NiAuSnSb, (11-20) film, about 10 Å thick (on the ordered crystal's own axes), with Pb for the outermost Sn by HSE06 hybrid DFT -> calculated band gap 0.00 eV
Ba3Pd2PtMn3Ga3 in Cm by PBEsol+DMFT -> calculated band gap 0.00 eV
SbTeBr in P3m1 by SCAN+rVV10 -> calculated band gap 0.83 eV
Co4Pt2Cu in R-3m by PBEsol+DMFT -> calculated band gap 0.00 eV
MoSi2, thin (001)-oriented layer, film thickness ~8 Å by DFT-LDA -> calculated band gap 0.00 eV
(100)-oriented CeRuSi3 surface in I4mm, 8.3 Å slab by HSE06 hybrid DFT -> calculated band gap 0.00 eV; vs experiment: bulk CeRuSi3 (I4mm): band gap 0 eV (a metal, no gap)
Pt2SeSO8 in Amm2 by GGA-PBEsol (remark: doubtful: the gap is so narrow that the bands may be crossed or inverted) -> calculated band gap 0.07 eV
(100)-oriented Sc3SiN surface in P4/mbm, 6.0 Å slab by r2SCAN meta-GGA -> calculated band gap 0.00 eV
β-Zn2V2O7 in C2/m by GGA-PBEsol -> calculated band gap 1.89 eV
(001)-oriented Pt5NiCu6 surface in Immm, 17.1 Å slab by HSE06 hybrid DFT -> calculated band gap 0.00 eV
TiS in P-6m2 by LAK -> calculated band gap 0.00 eV
antifluorite K2O in Fm-3m by TPSSh -> calculated band gap 2.95 eV
(11-20)-oriented Ba4PdCuZn2 surface in P-6m2, 11.2 Å slab by HSE06 hybrid DFT -> calculated band gap 0.00 eV
L10 MnNi in P4/mmm by BEEF-vdW -> calculated band gap 0.00 eV; vs experiment: MnNi (L1_0, P4/mmm): band gap 0 eV (a metal, no gap)
(110)-oriented TiW4 surface in I4/m, 14.9 Å slab by HSE06 hybrid DFT -> calculated band gap 0.00 eV
CsBrF in I4/mmm by RS-DDH -> calculated band gap 5.68 eV
(110)-oriented pyrite-type MgTe2 surface in Pa-3, 7.4 Å slab by HSE06@PBE -> calculated band gap 1.63 eV
(100)-oriented Hf3Si2 surface in P4/mbm, 7.0 Å slab by HSE06 hybrid DFT -> calculated band gap 0.00 eV
Fe4CoAl in P4/mmm by HSE06 hybrid DFT -> calculated band gap 0.00 eV
MnNiSn4 in I422 by r2SCAN meta-GGA -> calculated band gap 0.00 eV
MgAg5Ga6 in C2/m, (010) surface, 13.2 Å film by HSE06 hybrid DFT -> calculated band gap 0.00 eV
CdSnAsSb in Cc by r2SCAN meta-GGA -> calculated band gap 0.00 eV
α-ThCl4 by r2SCAN meta-GGA -> calculated band gap 4.16 eV
Sn2ZnO3 in Pmn21 by HSE06+D3(BJ) -> calculated band gap 1.69 eV